Task: estimate the r2SCAN meta-GGA result for SrAg2Sn3 in P6/mmm.
Answer: mean atomic volume 26.3 Å³ per atom

Q: What does MACE-MPA-0+D3(BJ) (machine-learned potential) give for HfZrTiSiSe8 in I-4?
A: The mean atomic volume is 22.0 Å³ per atom.

Q: What does r2SCAN meta-GGA give for cubic Mg2Ge (+2% biaxial strain in the (111) plane)?
A: The mean atomic volume is 22.1 Å³ per atom.

Q: What does PET-OMAD-S (machine-learned potential) give for Mg3Be2Se4Te in Imm2?
A: The mean atomic volume is 22.9 Å³ per atom.

Task: estimate the r2SCAN meta-GGA result for Lu2Pt5Si2 in P4/mmm.
Answer: mean atomic volume 16.7 Å³ per atom

Q: What does r2SCAN meta-GGA give for Sn3VN in C2/m (remark: doubtful: the cells may differ in a second way, such as a distortion that only some of them made, so their differences needn't come from the stated change)?
A: The mean atomic volume is 21.4 Å³ per atom.

When unstrained C8H12N4 (P-1) is measured, the volume is 9.86 Å³/atom (183 K, diffraction).
Q: What does PET-OMat-S+D3(BJ) (machine-learned potential) give for C8H12N4 in P-1 (-2.4% uniaxial strain along [001])?
A: The mean atomic volume is 9.3 Å³ per atom.

In the lab, Sb (R-3m) shows a volume of 29.99 Å³/atom (78 K, diffraction).
Task: estimate the rev-vdW-DF2 result for Sb in Imma.
Answer: mean atomic volume 30.9 Å³ per atom

Q: What does DFT (PBEsol) give for 2H-GaSb?
A: The mean atomic volume is 28.5 Å³ per atom.

Q: What does PET-MAD-S 1.6 (machine-learned potential) give for W3MoO12 in Pmmm (-1.6% biaxial strain in the (010) plane)?
A: The mean atomic volume is 13.4 Å³ per atom.

Q: What does HSE06 hybrid DFT give for Al3AuO6 in P-1 (at 6 GPa)?
A: The mean atomic volume is 9.7 Å³ per atom.

Task: estimate the DFT (PBEsol) result for NpBr4 in I41/amd (+0.75% biaxial strain in the (100) plane).
Answer: mean atomic volume 30.1 Å³ per atom

Task: estimate the DFT-LDA result for W3Ir2Ni in P4/mmm.
Answer: mean atomic volume 13.9 Å³ per atom

Q: What does r2SCAN meta-GGA give for La4Zn4Al3In in Pm (-1.5% uniaxial strain along [100])?
A: The mean atomic volume is 23.5 Å³ per atom.

As measured, FeSi2 (Cmce) has a volume of 12.54 Å³/atom (diffraction).
Q: What does PET-OMAD-S (machine-learned potential) give for orthorhombic FeSi2?
A: The mean atomic volume is 12.2 Å³ per atom.

Q: What does r2SCAN meta-GGA give for MgMnRu2 in R-3m (+1.5% biaxial strain in the (0001) plane)?
A: The mean atomic volume is 14.1 Å³ per atom.

Q: What does DFT (PBEsol) give for NbNi2 in P63/mmc (-3% biaxial strain in the (0001) plane)?
A: The mean atomic volume is 12.0 Å³ per atom.

As measured, InN (P63mc) has a volume of 15.39 Å³/atom (diffraction).
Task: estimate the r2SCAN meta-GGA result for InN in P42/mnm.
Answer: mean atomic volume 16.4 Å³ per atom

Experiment gives unstrained BaZrF6 (Cmme) a volume of 15.02 Å³/atom (293 K, diffraction).
Task: estimate the HSE06 hybrid DFT result for BaZrF6 in Fm-3m (-0.75% biaxial strain in the (110) plane).
Answer: mean atomic volume 24.3 Å³ per atom

Task: estimate the r2SCAN meta-GGA result for YNiAu4 in F-43m.
Answer: mean atomic volume 18.8 Å³ per atom

Q: What does PET-OMat-S (machine-learned potential) give for AlMnSb2O8 in Cmmm?
A: The mean atomic volume is 11.2 Å³ per atom.

Task: estimate the MACE-MPA-0 (machine-learned potential) result for Sc2SbS in R-3m.
Answer: mean atomic volume 21.3 Å³ per atom

Q: What does SevenNet-l3i5 (machine-learned potential) give for Nb4MoSi3 in I4/mcm?
A: The mean atomic volume is 15.9 Å³ per atom.

Task: estimate the r2SCAN meta-GGA result for B5PAs3Sb in R3m (-1% biaxial strain in the (0001) plane).
Answer: mean atomic volume 13.9 Å³ per atom